Calculated properties

Calculations on ordered Hf0.5Ti2.5CN (space group C2, #5) with r2SCAN yield an a-axis length of 9.167 Å, a b-axis lattice constant of 5.321 Å, a unit-cell parameter c of 5.854 Å, a density of 6.482 g/cm³, an average nearest-neighbor distance of 2.112 Å and a lattice angle β of the conventional cell of 122.5 degrees.

With PBE+D3(BJ), we obtain for Ta2WReS8 (space group Pmm2, #25) ((010) in-plane biaxial strain of +2%) an a-axis length of 3.270 Å, a b-axis lattice constant of 11.95 Å, a unit-cell parameter c of 5.671 Å, a density of 7.405 g/cm³, an average nearest-neighbor distance of 2.424 Å and a shortest bond length from Ta to its first coordination sphere of 2.452 Å.

Calculations on rutile (titanium dioxide) ((001) in-plane biaxial strain of -1.5%) with PBE yield a calculated lowest direct band-gap energy E_dir of 1.839 eV. In the lab, unstrained TiO2 (rutile, P42/mnm) shows a smallest direct gap of 3.2 eV.

With PBEsol, we obtain for rock-salt tin(II) telluride (space group Fm-3m, #225) a polycrystalline longitudinal sound velocity of 3.670 km/s, a v_t (polycrystal) of 2.171 km/s and a Debye temperature from elastic constants of 227.6 K. As measured, it has a longitudinal speed of sound of 3250 m/s, or 3.25 km/s (ultrasonic pulse echo), a transverse speed of sound of 1838 m/s and a Debye temperature of 175 K (cubic NaCl, calorimetric, 3-D Debye fit to heat capacity, 50 K to room temperature).

Calculations on ordered In0.6Ga0.2Al0.2P (space group Imm2, #44) with r2SCAN yield a V/N of 23.4 Å³ per atom.

Calculations on wurtzite boron arsenide (space group P63mc, #186) ((0001) in-plane biaxial strain of +2%) with PBE yield a V/N of 14.5 Å³ per atom. Measurements on unstrained BAs (F-43m) find a volume of 13.63 Å³/atom (diffraction).

With MACE-MPA-0 (machine-learned potential), we obtain for TiPt2Al3 (space group P-3m1, #164) a C44 of 47.49 GPa, a Poisson's ratio (Voigt–Reuss–Hill average) of 0.369, a polycrystalline longitudinal sound velocity of 4.403 km/s, a v_t (polycrystal) of 2.003 km/s and a Debye temperature from elastic constants of 269.1 K.

Calculations on PbSiC2 (space group P3m1, #156) with PBE (remark: without LO-TO splitting) yield a highest-frequency Γ mode without LO–TO splitting of 777 cm-1.